Crystal & Space group & Method & Remark & Result & measured \\
\hline
NiMn$_{2}$ & I4/mmm, no. 139 & DFT-r2SCAN & not the ground state & average DOS within approximately ±0.2 eV of the Fermi level 1.163 states/eV per atom; ⟨v$_{F}$⟩ 2.502 10⁵ m/s; DOS spin polarization near E$_{F}$ 45.60 %; largest single-site spin moment (m$_{max}$) 2.893 μB & - \\
ReMo$_{2}$TaS$_{8}$ & Pmm2, no. 25 & r²SCAN+D3(BJ) & - & electron effective mass m* 0.68 m_e & - \\
diamond cubic Si & - & rSCAN & - & mean atomic volume 20.1 Å3/atom & volume = 20.02 Å³/atom (300 K, diffraction) \\
SnTi$_{2}$Sr$_{3}$O$_{9}$ & P$\bar{3}$m1, no. 164 & DFT-PBE & - & formation energy -2.83 eV atom⁻¹ & - \\